tetragonal rutile tin dioxide by r²SCAN (remark: without LO-TO splitting) -> top zone-centre optical mode 765 cm^-1; vs expt.: highest zone-centre phonon = 773 cm⁻¹ (rutile (cassiterite), Raman)
sodium bifluoride (space group R-3m) by MACE-MPA-0 (machine-learned potential) (remark: without LO-TO splitting) -> top zone-centre optical mode 1560 cm^-1; vs expt.: highest zone-centre phonon = 1500 cm⁻¹ (A2u, HF2 asymmetric stretch, broad band, vibrational and neutron spectroscopy)
HfRuSi (space group F-43m), on the lattice of HfCoSi by PBEsol (remark: without LO-TO splitting) -> top zone-centre optical mode 318 cm^-1
Hg2SSe (space group P3m1) by r²SCAN (remark: without LO-TO splitting) -> top zone-centre optical mode 239 cm^-1
gamma-CuTi by EAM (force field) (remark: without LO-TO splitting) -> top zone-centre optical mode 267 cm^-1
GeSi3 (space group P3m1), +2% equibiaxial strain in (10-10), other strain components zero by Tersoff (force field) (remark: without LO-TO splitting) -> top zone-centre optical mode 495 cm^-1; vs expt.: Si0.75Ge0.25 (diamond-type random alloy, Fd-3m): highest zone-centre phonon = 502 cm⁻¹ (film, 300 K, Raman scattering)
Si3Sn (space group P3m1) by LDA (remark: without LO-TO splitting) -> top zone-centre optical mode 468 cm^-1
O5SSn2 (space group C2/m) by PBEsol (remark: without LO-TO splitting) -> top zone-centre optical mode 1036 cm^-1
HfO4V (space group P-4m2) by LDA+U (remark: without LO-TO splitting) -> top zone-centre optical mode 702 cm^-1
Cr3Si-type Nb3Sb, ε_biax = -3.6% in the (001) plane by r²SCAN (remark: without LO-TO splitting) -> top zone-centre optical mode 275 cm^-1; vs expt.: unstrained Nb3Sb (Pm-3n): highest zone-centre phonon = 257 cm⁻¹ (single crystal, 283 K, Raman scattering)
KLuS2 (space group R-3m), at 1 GPa by MACE-MPA-0 (machine-learned potential) (remark: without LO-TO splitting) -> top zone-centre optical mode 277 cm^-1; vs expt.: KLuS2 (R-3m) at ambient pressure: highest zone-centre phonon = 287 cm⁻¹ (single crystal, 300 K, Raman)
HgNi2Si (space group P4/mmm) by PBE (remark: without LO-TO splitting) -> top zone-centre optical mode 311 cm^-1
nickel disilicide (space group Fm-3m) by PET-OMAD-S (machine-learned potential) (remark: without LO-TO splitting) -> top zone-centre optical mode 316 cm^-1
Rb3Sb2Cl9 (space group P321) by PBEsol (remark: without LO-TO splitting) -> top zone-centre optical mode 299 cm^-1
AgH2KO2 (space group Pm) by MACE-MPA-0 (machine-learned potential) (remark: without LO-TO splitting) -> top zone-centre optical mode 3644 cm^-1
CdHg2Mg2Te5 (space group I-4m2) by LDA (remark: without LO-TO splitting) -> top zone-centre optical mode 278 cm^-1
MgZn3O4 (space group Cm) by MACE-MPA-0 (machine-learned potential) (remark: without LO-TO splitting) -> top zone-centre optical mode 510 cm^-1
rock-salt niobium nitride, pressure: 12 GPa by PET-OMAD-S (machine-learned potential) (remark: without LO-TO splitting) -> top zone-centre optical mode 463 cm^-1
BaNa2Si4 (space group Ima2) by PBE (remark: without LO-TO splitting) -> top zone-centre optical mode 480 cm^-1
CGe3 (space group P63mc) by PBEsol (remark: without LO-TO splitting) -> top zone-centre optical mode 621 cm^-1
Ge3Si2Sn (space group I-4m2), +3% equibiaxial strain in (001), other strain components zero by LDA (remark: without LO-TO splitting) -> top zone-centre optical mode 371 cm^-1
Al4As3P (space group P-43m), +2% uniaxial deformation along [001], cell otherwise fixed by PBEsol (remark: without LO-TO splitting) -> top zone-centre optical mode 385 cm^-1
O4SnZr (space group Cmmm) by PBE (remark: without LO-TO splitting) -> top zone-centre optical mode 725 cm^-1
AlInP2 (space group P-4m2), -0.5% [110] uniaxial strain by PET-OMAD-S+D3(BJ) (machine-learned potential) (remark: without LO-TO splitting) -> top zone-centre optical mode 427 cm^-1